DFT results

When Cu2InO4 (No. 12) is calculated with r²SCAN, the largest atom-resolved magnetic moment is 0.33 Bohr magnetons, the net magnetization is 0.00 T, the absolute spin polarisation at the Fermi level is 0.00 % and the ferromagnetic stabilization energy relative to the lowest competing magnetic order is -12 meV per magnetic atom. We ran r²SCAN on Eu4H9 (No. 139) and found that its largest atom-resolved magnetic moment is 6.53 Bohr magnetons, its net magnetization is 1.84 T, its absolute spin polarisation at the Fermi level is 98 % and its ferromagnetic stabilization energy relative to the lowest competing magnetic order is 19 meV per magnetic atom. We ran r²SCAN on URhGe (No. 62) and found that its largest atom-resolved magnetic moment is 2.09 Bohr magnetons, its net magnetization is 0.00 T, its absolute spin polarisation at the Fermi level is 0.00 % and its ferromagnetic stabilization energy relative to the lowest competing magnetic order is -39 meV per magnetic atom. Experiment gives it an ordered moment of 0.42 μB (orthorhombic Pnma, for U, quoted from earlier experiment) and a saturation moment per atom of 0.1357 μB (single crystal, 2 K, SQUID magnetometry). When Co5Al6 (No. 71) is calculated with r²SCAN (remark: the magnetic order is undecided), the largest atom-resolved magnetic moment is 0.52 Bohr magnetons, the net magnetization is 0.00 T, the absolute spin polarisation at the Fermi level is 0.00 % and the ferromagnetic stabilization energy relative to the lowest competing magnetic order is -4 meV per magnetic atom. We ran r2SCAN+U on Ni7MnTa16O48 (No. 12) and found that its largest atom-resolved magnetic moment is 4.17 Bohr magnetons, its net magnetization is 0.04 T and its ferromagnetic stabilization energy relative to the lowest competing magnetic order is -4 meV per magnetic atom. When MnFe3In2 (Cmmm) is calculated with r²SCAN, the largest atom-resolved magnetic moment is 3.50 Bohr magnetons, the net magnetization is 1.45 T, the absolute spin polarisation at the Fermi level is 36 % and the ferromagnetic stabilization energy relative to the lowest competing magnetic order is 26 meV per magnetic atom. When M'-type GdTaO4 is calculated with r2SCAN+rVV10, the largest atom-resolved magnetic moment is 6.87 Bohr magnetons, the net magnetization is 0.00 T and the ferromagnetic stabilization energy relative to the lowest competing magnetic order is -1 meV per magnetic atom. In experiments on GdTaO4 (C2/c), the saturation moment per atom is 1.147 μB (powder, saturating magnetisation at 2 K and 9 T). We ran r²SCAN on Al15Sn8TcO32 (No. 1) and found that its largest atom-resolved magnetic moment is 2.09 Bohr magnetons and its net magnetization is 0.06 T. When Hf7IrO16 (P1) is calculated with r²SCAN (remark: the magnetic order is undecided), the largest atom-resolved magnetic moment is 0.48 Bohr magnetons, the net magnetization is 0.04 T and the ferromagnetic stabilization energy relative to the lowest competing magnetic order is 0.0 meV per magnetic atom. When Ti3ZnO (No. 221) is calculated with r2SCAN+rVV10, the largest atom-resolved magnetic moment is 0.37 Bohr magnetons, the net magnetization is 0.00 T, the absolute spin polarisation at the Fermi level is 0.00 % and the ferromagnetic stabilization energy relative to the lowest competing magnetic order is -9 meV per magnetic atom. When Na2VF5 (No. 14) is calculated with r2SCAN+rVV10 (remark: the magnetic order is undecided), the largest atom-resolved magnetic moment is 1.50 Bohr magnetons, the net magnetization is 0.00 T and the ferromagnetic stabilization energy relative to the lowest competing magnetic order is -1 meV per magnetic atom. We ran r²SCAN on W15Mo16Fe (No. 216) (remark: the magnetic order is undecided) and found that its largest atom-resolved magnetic moment is 2.90 Bohr magnetons, its net magnetization is 0.07 T, its absolute spin polarisation at the Fermi level is 15 % and its ferromagnetic stabilization energy relative to the lowest competing magnetic order is 19 meV per magnetic atom. We ran r²SCAN on La3Mn4Sn4 (No. 71) and found that its largest atom-resolved magnetic moment is 4.05 Bohr magnetons, its net magnetization is 0.00 T, its absolute spin polarisation at the Fermi level is 0.00 % and its ferromagnetic stabilization energy relative to the lowest competing magnetic order is -109 meV per magnetic atom. We ran r2SCAN+rVV10 on ScTiP (P4/nmm) (remark: the magnetic order is undecided) and found that its largest atom-resolved magnetic moment is 0.13 Bohr magnetons, its net magnetization is 0.10 T, its absolute spin polarisation at the Fermi level is 13 % and its ferromagnetic stabilization energy relative to the lowest competing magnetic order is 4 meV per magnetic atom. We ran r²SCAN on LaCo4B (No. 191) and found that its largest atom-resolved magnetic moment is 1.93 Bohr magnetons, its net magnetization is 0.64 T and its absolute spin polarisation at the Fermi level is 42 %. In the lab, it shows a saturation moment per atom of 0.533 μB (CeCo4B type). When Y2Mo2O7 (Fd-3m) is calculated with r²SCAN, the largest atom-resolved magnetic moment is 1.14 Bohr magnetons, the net magnetization is 0.34 T, the absolute spin polarisation at the Fermi level is 100 % and the ferromagnetic stabilization energy relative to the lowest competing magnetic order is 30 meV per magnetic atom. When Ti2Si2O7 (No. 12) is calculated with r²SCAN, the largest atom-resolved magnetic moment is 0.69 Bohr magnetons, the net magnetization is 0.00 T and the ferromagnetic stabilization energy relative to the lowest competing magnetic order is -3 meV per magnetic atom. We ran r²SCAN on perovskite CaRhO3 (Pnma) and found that its largest atom-resolved magnetic moment is 0.50 Bohr magnetons, its net magnetization is 0.21 T, its absolute spin polarisation at the Fermi level is 100 % and its ferromagnetic stabilization energy relative to the lowest competing magnetic order is 28 meV per magnetic atom. When Ti3CrCo2 (No. 164) is calculated with r²SCAN, the largest atom-resolved magnetic moment is 1.39 Bohr magnetons, the net magnetization is 0.26 T and the absolute spin polarisation at the Fermi level is 38 %. We ran r2SCAN+U on SrV8O18 (No. 13) (remark: the magnetic order is undecided) and found that its largest atom-resolved magnetic moment is 0.69 Bohr magnetons, its net magnetization is 0.00 T and its ferromagnetic stabilization energy relative to the lowest competing magnetic order is -5 meV per magnetic atom. When Mg17Zn9MoO27 (No. 160) is calculated with r²SCAN (remark: the magnetic order is undecided), the largest atom-resolved magnetic moment is 1.22 Bohr magnetons, the net magnetization is 0.05 T and the ferromagnetic stabilization energy relative to the lowest competing magnetic order is 0.0 meV per magnetic atom. We ran r²SCAN on Fe7Ga6 (No. 166) and found that its largest atom-resolved magnetic moment is 3.02 Bohr magnetons, its net magnetization is 1.17 T, its absolute spin polarisation at the Fermi level is 57 % and its ferromagnetic stabilization energy relative to the lowest competing magnetic order is 8 meV per magnetic atom. We ran r2SCAN+rVV10 on Pd3GeP16F48 (R3m) (remark: the magnetic order is undecided) and found that its largest atom-resolved magnetic moment is 0.49 Bohr magnetons and its net magnetization is 0.02 T. When K2CuP4O12 (No. 14) is calculated with r²SCAN (remark: the magnetic order is undecided), the largest atom-resolved magnetic moment is 0.70 Bohr magnetons, the net magnetization is 0.04 T and the ferromagnetic stabilization energy relative to the lowest competing magnetic order is 0.0 meV per magnetic atom. When CrI2Cl (No. 12) is calculated with r2SCAN+rVV10 (remark: the magnetic order is undecided), the largest atom-resolved magnetic moment is 2.83 Bohr magnetons, the net magnetization is 0.28 T and the ferromagnetic stabilization energy relative to the lowest competing magnetic order is 0.0 meV per magnetic atom. When TiMnSn4 (No. 180) is calculated with r²SCAN, the largest atom-resolved magnetic moment is 3.66 Bohr magnetons, the net magnetization is 0.27 T, the absolute spin polarisation at the Fermi level is 12 % and the ferromagnetic stabilization energy relative to the lowest competing magnetic order is 46 meV per magnetic atom. When IrOsSb4C6O6F26 (No. 1) is calculated with r2SCAN+rVV10 (remark: the magnetic order is undecided), the largest atom-resolved magnetic moment is 0.40 Bohr magnetons, the net magnetization is 0.02 T and the ferromagnetic stabilization energy relative to the lowest competing magnetic order is 0.0 meV per magnetic atom. When Sc23WSe24S24 (No. 1) is calculated with r²SCAN, the largest atom-resolved magnetic moment is 1.15 Bohr magnetons, the net magnetization is 0.00 T and the ferromagnetic stabilization energy relative to the lowest competing magnetic order is -7 meV per magnetic atom. We ran r²SCAN on Co5Ga (No. 12) and found that its largest atom-resolved magnetic moment is 1.86 Bohr magnetons, its net magnetization is 1.46 T, its absolute spin polarisation at the Fermi level is 57 % and its ferromagnetic stabilization energy relative to the lowest competing magnetic order is 62 meV per magnetic atom. When SiB6 (No. 166) is calculated with r²SCAN, the largest atom-resolved magnetic moment is 0.10 Bohr magnetons, the net magnetization is 0.11 T and the absolute spin polarisation at the Fermi level is 17 %. When La5Mo2O12 (No. 5) is calculated with r2SCAN+U, the largest atom-resolved magnetic moment is 1.04 Bohr magnetons and the net magnetization is 0.00 T. When TiNiGa (P-62m) is calculated with r²SCAN (remark: the magnetic order is undecided), the largest atom-resolved magnetic moment is 0.20 Bohr magnetons, the net magnetization is 0.10 T, the absolute spin polarisation at the Fermi level is 55 % and the ferromagnetic stabilization energy relative to the lowest competing magnetic order is 2 meV per magnetic atom.